r2SCANh predicts that triclinic Bi7AlTi16O44 (P1, No. 1) has a computed SOC-corrected band gap of 3.47 eV, a density ρ of 5.98 g cm⁻³ and an energy relative to competing phases of 36 meV per atom.
r2SCANh gives monoclinic La12Bi3AsO28 (C2/m, No. 12) a computed SOC-corrected band gap of 2.78 eV, a density ρ of 6.86 g cm⁻³ and an energy relative to competing phases of 31 meV per atom.
HSE06 predicts that tetragonal Ag3AuGa20S32 (I-42m, No. 121) has a computed SOC-corrected band gap of 2.15 eV, a density ρ of 3.95 g cm⁻³ and an energy relative to competing phases of 11 meV per atom.
r2SCANh predicts that rhombohedral LuSc15W16N48 (R3, No. 146) has a computed SOC-corrected band gap of 2.32 eV, a density ρ of 8.03 g cm⁻³ and an energy relative to competing phases of 61 meV per atom.
PBE0 predicts that Zr7GeV16O56 (R-3) has a computed SOC-corrected band gap of 4.85 eV, a density ρ of 2.94 g cm⁻³ and an energy relative to competing phases of 2 meV per atom.
HSE06 predicts that monoclinic La15ScMo8O48 (Cm, No. 8) has a computed SOC-corrected band gap of 4.99 eV, a density ρ of 5.29 g cm⁻³ and an energy relative to competing phases of 76 meV per atom.
HSE06 gives trigonal Ag8GaAl7O16 (P-3m1, No. 164) a computed SOC-corrected band gap of 2.76 eV, a density ρ of 6.41 g cm⁻³ and an energy relative to competing phases of 3 meV per atom.
HSE06+D3 gives monoclinic CaPb15O16 (Cm, No. 8) a computed SOC-corrected band gap of 2.88 eV, a density ρ of 9.69 g cm⁻³ and an energy relative to competing phases of 40 meV per atom.
HSE06 gives SrLa9Sn2O18 (P-3) a computed SOC-corrected band gap of 3.32 eV, a density ρ of 5.92 g cm⁻³ and an energy relative to competing phases of 36 meV per atom.
r2SCANh gives monoclinic HgZn11Mo12O48 (C2, No. 5) a computed SOC-corrected band gap of 3.17 eV, a density ρ of 5.95 g cm⁻³ and an energy relative to competing phases of 12 meV per atom.
HSEsol gives triclinic Hg3Cd8GeS12 (P1, No. 1) a computed SOC-corrected band gap of 1.15 eV, a density ρ of 5.45 g cm⁻³ and an energy relative to competing phases of 53 meV per atom.
r2SCANh gives Ba7SrSn12O32 (Cm) a computed SOC-corrected band gap of 3.71 eV, a density ρ of 5.99 g cm⁻³ and an energy relative to competing phases of 52 meV per atom.
r2SCAN+U predicts that triclinic PbNi8Co3(PO4)8 (P1, No. 1) has a computed SOC-corrected band gap of 3.26 eV.
r2SCANh predicts that PbZn7(O2)8 (R-3) has a computed SOC-corrected band gap of 3.63 eV, a density ρ of 6.20 g cm⁻³ and an energy relative to competing phases of 298 meV per atom.
r2SCANh predicts that ZrZn8Ge3Si4P16 (I-4) has a computed SOC-corrected band gap of 1.91 eV, a density ρ of 3.78 g cm⁻³ and an energy relative to competing phases of 58 meV per atom.
r2SCANh predicts that triclinic CaMg15Ge8Si8N32 (P1, No. 1) has a computed SOC-corrected band gap of 3.79 eV, a density ρ of 3.85 g cm⁻³ and an energy relative to competing phases of 71 meV per atom.
r2SCANh predicts that monoclinic TiGe11N16 (Pm, No. 6) has a computed SOC-corrected band gap of 3.69 eV, a density ρ of 5.13 g cm⁻³ and an energy relative to competing phases of 25 meV per atom.
r2SCANh gives triclinic Ca16HfGe15O48 (P-1, No. 2) a computed SOC-corrected band gap of 4.01 eV, a density ρ of 5.34 g cm⁻³ and an energy relative to competing phases of 64 meV per atom.
B3LYP gives triclinic Cu8SnSi3S12 (P1, No. 1) a computed SOC-corrected band gap of 1.88 eV, a density ρ of 3.89 g cm⁻³ and an energy relative to competing phases of 5 meV per atom.
r2SCANh predicts that cubic SnSi26C27 (F-43m, No. 216) has a computed SOC-corrected band gap of 2.24 eV, a density ρ of 3.45 g cm⁻³ and an energy relative to competing phases of 48 meV per atom.
HSEsol predicts that monoclinic PbMg8Cd7Se8S8 (Cm, No. 8) has a computed SOC-corrected band gap of 2.00 eV, a density ρ of 4.21 g cm⁻³ and an energy relative to competing phases of 95 meV per atom.
r2SCANh gives triclinic CdZn15Ta8N24 (P1, No. 1) a computed SOC-corrected band gap of 3.40 eV, a density ρ of 7.83 g cm⁻³ and an energy relative to competing phases of 13 meV per atom.
r2SCANh predicts that monoclinic Cu7AuGa8O16 (C2/m, No. 12) has a computed SOC-corrected band gap of 2.02 eV, a density ρ of 6.90 g cm⁻³ and an energy relative to competing phases of 20 meV per atom.
r2SCANh gives orthorhombic Ga16Mo7O42(SO6) (Fmmm, No. 69) a computed SOC-corrected band gap of 1.74 eV, a density ρ of 5.94 g cm⁻³ and an energy relative to competing phases of 127 meV per atom.
r2SCANh gives orthorhombic Mg40CdZn7N32 (Imm2, No. 44) a computed SOC-corrected band gap of 1.97 eV, a density ρ of 3.39 g cm⁻³ and an energy relative to competing phases of 111 meV per atom.
HSE06 predicts that monoclinic TlGd7Mo12O48 (Cm, No. 8) has a computed SOC-corrected band gap of 4.06 eV.
r2SCANh predicts that monoclinic Zn16Ta7SbN24 (Pm, No. 6) has a computed SOC-corrected band gap of 3.11 eV, a density ρ of 7.61 g cm⁻³ and an energy relative to competing phases of 11 meV per atom.
HSE06 gives monoclinic Ga11Si36C36SbN12 (Cm, No. 8) a computed SOC-corrected band gap of 1.33 eV.
In the lab, MgTe (F-43m) shows a band gap of 3.67 eV (2 K). r2SCAN's bands with HSE06's correction to the gap (with spin-orbit coupling) predicts that NiAs-type MgTe (P63/mmc) (temperature: 300, carriers: electrons, doping: 19) has a computed SOC-corrected band gap of 1.26 eV.
HSEsol gives orthorhombic Ga16Al16BiAs31 (Fmm2, No. 42) a computed SOC-corrected band gap of 1.53 eV, a density ρ of 4.67 g cm⁻³ and an energy relative to competing phases of 13 meV per atom.
HSE06 gives trigonal SrZn7O8 (P3m1, No. 156) a computed SOC-corrected band gap of 2.67 eV, a density ρ of 5.43 g cm⁻³ and an energy relative to competing phases of 57 meV per atom.
r2SCANh gives Mg15ZnGa8P8N32 (P1) a computed SOC-corrected band gap of 3.93 eV, a density ρ of 4.02 g cm⁻³ and an energy relative to competing phases of 34 meV per atom.